Calculated properties

Q: What does hybrid DFT (HSE06) give for the thallium zirconium sulfide Tl₄ZrS₄ [P1̄]?
A: The computed least direct gap is 2.13 eV.

Task: estimate the hybrid DFT (HSE06) result for the platinum nitride PtN₂ [Pa3̄].
Answer: computed least direct gap 2.82 eV and computed band gap with spin-orbit coupling 2.53 eV

Task: estimate the hybrid DFT (HSE06) result for the lithium beryllium indium telluride LiBe₂InTe₄ [I4̄].
Answer: computed least direct gap 2.06 eV and computed band gap with spin-orbit coupling 1.74 eV

Task: estimate the r2SCANh result for the silver bismuth indium oxide AgBi₁₁In₂₀O₄₈ [C2].
Answer: computed least direct gap 1.03 eV, computed band gap with spin-orbit coupling 1.02 eV, density 7.75 g/cm³ and energy above competing phases 137 meV/atom

Q: What does hybrid DFT (HSE06) give for the copper cadmium gallium sulfide CuCd₂GaS₄ [I4̄2m]?
A: The computed least direct gap is 1.90 eV and the computed band gap with spin-orbit coupling is 1.89 eV.

Task: estimate the hybrid DFT (HSE06) result for RbLa3Hf4Sb2Te2O24 [P1].
Answer: computed least direct gap 4.76 eV

Task: estimate the hybrid DFT (HSE06) result for K₂GeAs₂ [Ibam].
Answer: computed least direct gap 1.71 eV and computed band gap with spin-orbit coupling 1.58 eV

Task: estimate the r2SCAN+U result for BaLa2MnO5 [I4/mcm].
Answer: computed least direct gap 2.90 eV

Q: What does hybrid DFT (HSE06) give for BeWN2 [P63mc]?
A: The computed least direct gap is 2.05 eV and the computed band gap with spin-orbit coupling is 1.78 eV.

Q: What does hybrid DFT (HSE06) give for BeGeN₂ [Pna2₁]?
A: The computed least direct gap is 5.10 eV, the computed band gap with spin-orbit coupling is 5.09 eV, the density is 4.99 g/cm³ and the energy above competing phases is -150 meV/atom.
Experimentally, BeGeN2 (Pmc21) has a band gap of 4.9 eV (powder, diffuse reflectance).

Q: What does hybrid DFT (HSE06) give for the strontium gold fluoride SrAu₂F₈ [P4/nnc]?
A: The computed least direct gap is 4.40 eV.

Task: estimate the hybrid DFT (HSE06) result for AlGaGeO₅ [Pnma].
Answer: computed least direct gap 4.26 eV, computed band gap with spin-orbit coupling 4.24 eV, density 5.03 g/cm³ and energy above competing phases 84 meV/atom